First-principles data

Compound, Space group, Case, lab value, Theory, Remark, Result
ReMoO6, P4/mmm, -2% biaxial strain in the (001) plane, -, CHGNet 0.3.0 (machine-learned potential), -, volume 13.5 Å³ per atom
Hf₃O₈Zr, Amm2, [001] axis strained uniaxially by +1%, -, MACE-MPA-0 (machine-learned potential), -, "energy relative to the unstrained cell 0.879 meV/atom; uniaxial stress, positive in tension 2.415 GPa"
SC16 AsGa, Pa3̄, -, AsGa (F-43m): volume = 22.59 Å³/atom (diffraction), LDA, -, volume 20.4 Å³ per atom
BaHfO₆PbZr, Pmmm, "ε = +2% along [010], all other strain components zero", -, r²SCAN, -, theoretical smallest direct gap 4.094 eV
W2S3Se, P3m1, +2% uniaxial strain along [11-20], -, PBE+D3(BJ), -, lattice constant a 3.190 Å; lattice constant c 12.26 Å; density 8.244 g/cm³; mean distance to the nearest neighbour 2.425 Å; shortest distance from S to its first shell of neighbours 2.401 Å; longest distance from S to its first shell of neighbours 2.425 Å
GaInO₆Sc₂, P6̄m2, -, -, MACE-MPA-0 (machine-learned potential), without LO-TO splitting, highest zone-center phonon 673 cm⁻¹
FePtPdNi, Pmm2, -, -, EAM (force field), -, bulk modulus 181 GPa
GeNi₂Si, Pmc2₁, under biaxial strain of +1% in the (010) plane, -, PBEsol, -, volume 12.6 Å³ per atom
AuInSe2, P3m1, -, -, PBE, -, lowest optical phonon at the zone centre (negative if imaginary) 24.92 cm⁻¹
AlN₂Sc, P3m1, pressure: 15 GPa, -, PBEsol, -, electron effective mass 0.49 electron masses
Mo, -, -, "bulk modulus = 273 GPa (bcc, powder, 300 K, synchrotron XRD in diamond anvil cell)", PBEsol, -, bulk modulus 280 GPa
1T-phase Se₂W, -, -, -, LDA, -, density of states within about 0.2 eV of the Fermi level 0.365 states/eV per atom; mean Fermi velocity 4.107 10⁵ m/s
Al₂Ni₃Ti₃, Pm, [001] axis strained uniaxially by +2%, -, WC, -, density of states within about 0.2 eV of the Fermi level 0.875 states/eV per atom
AlHf₂KO₆, Fm3̄m, -, -, r²SCAN, -, theoretical band gap 0.00 eV
IrNi₂RuSi₄, Pm, pressure: 6 GPa, -, PBEsol, -, lattice constant a 5.455 Å; lattice constant b 2.953 Å; lattice constant c 6.172 Å; density 8.736 g/cm³; mean distance to the nearest neighbour 2.326 Å; mean distance from the Ir site to its 6 nearest neighbours 2.425 Å
Al₈Ni₄Y, I4/mmm, -, -, PBE, -, formation energy -0.59 eV per atom